DFT results

r2SCAN+U predicts that Sr2CuF6 (strontium copper fluoride) in Cmce, orthorhombic (remark: the magnetic order is undecided) has a largest atomic moment of 0.79 μB, a magnetisation of 0.09 T and a lead of parallel spins over the best other order of 0.0 meV per magnetic atom.
r²SCAN gives the (110) intermetallic LiPtZn3 surface in P213, cubic a work function of 3.96 eV.
r²SCAN predicts that the (20-21) intermetallic YbPtIn surface in P-62m, hexagonal has a surface energy of 1.08 J/m².
HSE06+D3 predicts that chalcopyrite cadmium silicon arsenide in I-42d, tetragonal has a volume of 23.0 Å³ per atom.
r²SCAN predicts that intermetallic LuMnSn2 in Pbam, orthorhombic has a volume of 22.0 Å³ per atom.
r²SCAN predicts that NaGaS2 (sodium gallium sulfide) in I-42d, tetragonal has a bulk modulus of 38 GPa.
r²SCAN gives Ba3MgO4 (barium magnesium oxide) in Amm2, orthorhombic a density of 5.25 g/cm³, an energy above competing phases of 226 meV/atom and a cohesive energy of 4.99 eV/atom.
r²SCAN gives the (110) surface of CdBeO2 in I-42d an ionization energy of 6.08 eV.
r2SCAN+U gives MnV2O5 (manganese vanadium oxide) in Cmcm, orthorhombic a volume of 11.4 Å³ per atom.
r2SCAN+U predicts that PdCrTiO6 in P42nm has a bulk modulus of 234 GPa.
r²SCAN predicts that the (113) surface of Fe3Pt4Al in P4/mmm has a work function of 4.57 eV.
BEEF-vdW gives C15 YIr2 in Fd-3m (compare: elements) a formation energy in BEEF-vdW of -0.810 eV per atom and a spread of the formation energy over BEEF-vdW's ensemble of 0.128 eV per atom. Measurements on YIr2 (Fd-3m) find a formation enthalpy of -178.2 kJ/mol (powder, direct synthesis calorimetry at 1473 K).
r²SCAN predicts that BaHf(BO3)2 in R-3c, rhombohedral has a bulk modulus of 100 GPa.
HSE predicts that PdSe in P42/mbc has a theoretical least direct gap of 0.99 eV.
r²SCAN gives the (101) ordered FeGa0.5Al0.5 surface in Pmmm, orthorhombic a surface energy of 1.49 J/m².
r²SCAN predicts that intermetallic LiPtBi in F-43m, cubic has a magnetic moment of 0.00 μB per atom.